Calculated properties

* InCu₂Y [Fm3̄m], in the YAg₂In lattice: PET-OMAD-S (machine-learned potential) lowest ω_opt(Γ) (< 0 if imaginary) 68.36 cm^-1
* TiPbS₃ [P4mm]: PBEsol lowest ω_opt(Γ) (< 0 if imaginary) 28.36 cm^-1
* cubic SrF₂ [Fm3̄m], biaxially strained by -1.2% in the (001) plane: PBEsol lowest ω_opt(Γ) (< 0 if imaginary) 224.6 cm^-1, lattice thermal conductivity at 300 K, averaged over x, y and z 10.29 W/m-K, phonon thermal conductivity perpendicular to the c-axis at 300 K 10.38 W/m-K, lattice thermal conductivity parallel to c (300 K) 10.13 W/m-K, directionally averaged lattice thermal conductivity at 300 K without isotope scattering 10.31 W/m-K; vs experiment: SrF2 (Fm-3m): thermal conductivity 8 W/(m K) (undoped); unstrained SrF2 (Fm-3m): thermal conductivity 9.035 W/(m K) (300 K), thermal conductivity 8.5 W/(m K) (single crystal)
* ordered InP₀.₅Sb₀.₅ [P4̄m2]: PBE+D3 lowest ω_opt(Γ) (< 0 if imaginary) 45.96 cm^-1
* ordered Zr₀.₅Ti₁.₅N [Amm2]: r²SCAN lowest ω_opt(Γ) (< 0 if imaginary) 75.33 cm^-1
* Bi₂Mg₂Sr [P3̄m1]: PBEsol lowest ω_opt(Γ) (< 0 if imaginary) 55.12 cm^-1, lattice thermal conductivity at 300 K, averaged over x, y and z 4.218 W/m-K, phonon thermal conductivity perpendicular to the c-axis at 300 K 4.198 W/m-K, lattice thermal conductivity parallel to c (300 K) 4.258 W/m-K, directionally averaged lattice thermal conductivity at 300 K without isotope scattering 4.245 W/m-K
* ordered Nb₀.₅Ta₀.₅C [P4/nmm]: PBEsol lowest ω_opt(Γ) (< 0 if imaginary) 125.7 cm^-1, ρ_ab (phonon-limited, 300 K) 16.95 uOhm cm, c-axis electron-phonon resistivity at 300 K 19.64 uOhm cm, EPC constant λ 0.814, electronic mean free path ℓ at 300 K 4.234 nm
* Pb₂CaP₂ [P3̄m1]: PET-MAD-S 1.6 (machine-learned potential) lowest ω_opt(Γ) (< 0 if imaginary) 41.59 cm^-1